Calculated properties

Compound; Symmetry; Method; Remark; Mean atomic volume [Å³/atom]; measured
InGa4AlAs6; No. 143; PET-MAD-S 1.6 (machine-learned potential); -; 24; -
FeCuSb2O6; No. 146; DFT (PBEsol); -; 13; -
Cu4CoSi2S7; C2; DFT (r2SCAN); not the ground state; 17; -
La8Ag2Al; No. 12; PET-OMAD-S (machine-learned potential); -; 30; -
W2MoCrN4; No. 187; DFT (PBEsol); -; 9; -
YGa; No. 63; DFT (LDA); -; 22; volume 23.79 Å³/atom (diffraction)
HgIn4Sb4Se; No. 8; DFT (r2SCAN); -; 34; -
Rh2AgSi; No. 123; DFT (r2SCAN); -; 14; -
CrCoIr2; P4/mmm; DFT (r2SCAN); doubtful; 13; -
Nb3Mo3PbSi; R3; MACE-MPA-0 (machine-learned potential); -; 17; -
RbLiCdTe2; No. 119; hybrid DFT (HSE06); -; 33; -
L10 FeNi; -; DFT (r2SCAN); -; 11; volume 11.49 Å³/atom (diffraction)
Zr3B4; No. 71; DFT (r2SCAN); -; 12; -
Hf2FeCo3Ni3; No. 1; MACE-MPA-0 (machine-learned potential); -; 13; -
HfZr2TiS8; No. 21; hybrid DFT (HSE06); -; 23; -
Ti3Nb2Al2; No. 166; PET-OMAD-S (machine-learned potential); -; 17; -
ThS2 (thorium disulfide); No. 225; DFT (PBEsol); -; 24; ThS2 (Pnma): volume 22.25 Å³/atom (diffraction)
BaMgCu2; No. 166; DFT (PBEsol); -; 24; -
Ta2VMn3; No. 194; DFT (r2SCAN); doubtful; 14; -
RbAu2AsS4; No. 23; DFT (PBEsol); -; 26; -
pyrite palladium diselenide; -; PET-OMat-S (machine-learned potential); -; 21; PdSe2 (Pbca): volume 21.20 Å³/atom (diffraction)
L10 NbIr; -; SevenNet-l3i5 (machine-learned potential); -; 16; volume 15.65 Å³/atom (diffraction)
Ag3Cu; No. 123; DFT (r2SCAN); -; 16; -
SrY4Se5; C2/m; DFT (r2SCAN); -; 25; -
SrRhO6I; No. 149; r2SCAN+rVV10; -; 14; -
SrRuSi3; No. 107; DFT (PBEsol); -; 18; -
NbV4Ru; Amm2; DFT (r2SCAN); -; 14; -
BaRh2GaAs; I4mm; DFT (r2SCAN); -; 21; -
ScTa6Nb2; Immm; DFT (r2SCAN); -; 19; -
NbPt2; No. 139; DFT (r2SCAN); -; 16; NbPt2 (Immm): volume 15.60 Å³/atom (diffraction)
Sc5CuSe6S2; No. 160; DFT (PBEsol); -; 23; -
FeBi2HfO6; No. 14; DFT (PBEsol); -; 13; -